SbAsP2 (Cm); LDA (remark: doubtful: it relaxed to a cell whose proportions differ from the given one's by over 8%); volume per atom: 22 Å3/atom
potassium lithium palladium chloride KLiPdCl6 (P312), (11-20)-plane biaxial strain: -1.6%; PET-OMat-S (machine-learned potential); volume per atom: 27 Å3/atom
yttrium copper selenide YCuSe2 (R-3m); MACE-MPA-0 (machine-learned potential); volume per atom: 30 Å3/atom
ZnO (zinc oxide) (F-43m), +1.2% uniaxial deformation along [001]; mBEEF; volume per atom: 12 Å3/atom; vs measured: unstrained ZnO (P63mc): volume = 11.80 Å³/atom (diffraction)
Zn5Se3Te2 (Imm2); Stillinger-Weber (force field); volume per atom: 25 Å3/atom
Ag2CdSnS2Se2 (C2); r2SCAN+D3(BJ); volume per atom: 26 Å3/atom
MgGa2S3Se (P1); r2SCAN+rVV10; volume per atom: 23 Å3/atom
AuSeH (P-1); rVV10 (remark: doubtful: it relaxed to a cell whose proportions differ from the given one's by over 8%); volume per atom: 21 Å3/atom